Calculated properties

compound, space group, case, method, remark, result, observed
NaMoIn2F6, "Fm-3m, No. 225", -, HISS, -, calculated energy gap 3.46 eV, -
SnGe3O8, R-3, -, DFT-LDA, -, V/N 9.0 Å^3/atom, -
L12 FePt3, Pm-3m, "+3% uniaxial strain along [110], other dimensions held", MACE-MPA-0 (machine-learned potential), not the ground state; without LO-TO splitting, ω_max(Γ) 175 cm-1, -
RbLiCdSeS, C2221, -, GGA-PBEsol, -, direction-averaged optical dielectric constant 4.939; isotropically averaged refractive index n(λ → ∞) 2.222, -
HfWTi2Si4, "Pm, No. 6", -, PET-OMat-S (machine-learned potential), without LO-TO splitting, ω_max(Γ) 444 cm-1, -
SrLa2SnO6, R-3, -1.5% uniaxial strain along [11-20], GGA-PBEsol, without LO-TO splitting, ω_max(Γ) 610 cm-1, -
BaSeWO6, P3, -, MS0, -, electron effective mass 1.63 m_0, -
BaCO3, R3m, -, GGA-PBEsol, -, V/N 14.7 Å^3/atom, BaCO3 (Pnma): volume = 15.22 Å³/atom (diffraction)
ThOHBr, R-3m, -, DFT-LDA, -, V/N 17.1 Å^3/atom, -
rock-salt ZnTe, Fm-3m, -, GGA-PBEsol, -, N(E) within ~0.2 eV of EF 0.508 states/eV per atom; mean Fermi speed 6.853 10⁵ m/s; energy relative to zinc blende 233.2 meV per atom, -
YRuGa, "P-62m, No. 189", -, MS0, -, formation energy from the elements -0.54 eV/atom, -
ordered Ga0.5Al0.5N, "Cm, No. 8", -, r2SCAN meta-GGA, -, minimum first-shell distance around N 1.883 angstrom; longest N–neighbour distance in the first coordination sphere 1.953 angstrom, -
Pt3Au2Cu, P-3m1, "-1.5% uniaxial strain along [1-100], other dimensions held", r2SCAN meta-GGA, -, nearest-neighbor distance averaged over all atoms 2.680 angstrom; minimum first-shell distance around Cu 2.605 angstrom; longest Cu–neighbour distance in the first coordination sphere 2.787 angstrom, -
Ag2LaInSi, "I4mm, No. 107", -, r2SCAN meta-GGA, -, calculated energy gap 0.00 eV, -
ordered PbSnS0.5Se1.5, "Pmm2, No. 25", +1.5% [010] uniaxial strain, PET-OMat-S (machine-learned potential), without LO-TO splitting, ω_max(Γ) 184 cm-1, -
Cd2Zn2SSe3, Amm2, -, GGA-PBEsol, -, incompressibility 60 GPa, -
GaAl2As2Sb, "P3m1, No. 156", -, HSE06 hybrid DFT, -, calculated Eg (direct) 0.651 eV; directional harmonic mean hole mass ⟨1/mh*⟩⁻¹ 0.207 m_0; shear modulus (VRH average) 39.85 GPa; Hill Young's modulus EH 99.45 GPa; single-crystal elastic constant C11 123.9 GPa; single-crystal elastic constant C12 38.05 GPa, -
AlB2-type niobium diboride, "P6/mmm, No. 191", -, rev-vdW-DF2, -, N(E) within ~0.2 eV of EF 0.349 states/eV per atom; mean Fermi speed 8.174 10⁵ m/s, -
ordered Fe4CoSn0.5Ge0.5, "I4/mmm, No. 139", -, HSEsol, -, calculated energy gap 0.00 eV, -
TaZrC2, "P-6, No. 174", -, GGA-PBEsol, -, calculated energy gap 0.00 eV, -
C49 titanium disilicide, "Cmcm, No. 63", +3% [001] uniaxial strain, GGA-PBEsol, without LO-TO splitting, ω_max(Γ) 442 cm-1, -
ordered W0.5Mo0.5O3, "R3m, No. 160", P = 6 GPa, r2SCAN meta-GGA, without LO-TO splitting, ω_max(Γ) 1100 cm-1, -
Ba3SrHf2Se6S2, C2, -, GGA-PBEsol, -, static relative permittivity 11.2, -
2H-tungsten(IV) telluride, -, "+2.4% (0001) biaxial strain, out-of-plane dimension fixed", DFT-LDA, without LO-TO splitting, ω_max(Γ) 240 cm-1, -
LaZnAsO, "R-3m, No. 166", -, BLYP, -, directional harmonic mean hole mass ⟨1/mh*⟩⁻¹ 0.362 m_0, -
YIn2AlN4, Pm, -, DFT-LDA, -, calculated energy gap 0.80 eV, -
YSi2, P6/mmm, -0.8% uniaxial strain along [0001], HSE06 hybrid DFT, -, minimum optical phonon frequency ω_min at the Γ point (imaginary modes negative) 129.7 cm-1, -
Ta3Mg, "P4/mmm, No. 123", -, GAM, -, minimum optical phonon frequency ω_min at the Γ point (imaginary modes negative) 118.2 cm-1, -
hexagonal molybdenum monophosphide, -, +1.6% [1-100] uniaxial strain, r²SCAN+SOC, -, V/N 14.5 Å^3/atom, unstrained MoP (P-6m2): volume = 14.35 Å³/atom (diffraction)
dinitrogen oxide, "Pnma, No. 62", -, HSE06+D3(BJ), -, V/N 17.0 Å^3/atom, -
CaIn3, "Pm-3m, No. 221", -, DFT-LDA, -, incompressibility 49 GPa, -
ZrTaTi2Si4, "Pm, No. 6", -, PET-OMAD-S (machine-learned potential), -, minimum optical phonon frequency ω_min at the Γ point (imaginary modes negative) 125.2 cm-1, -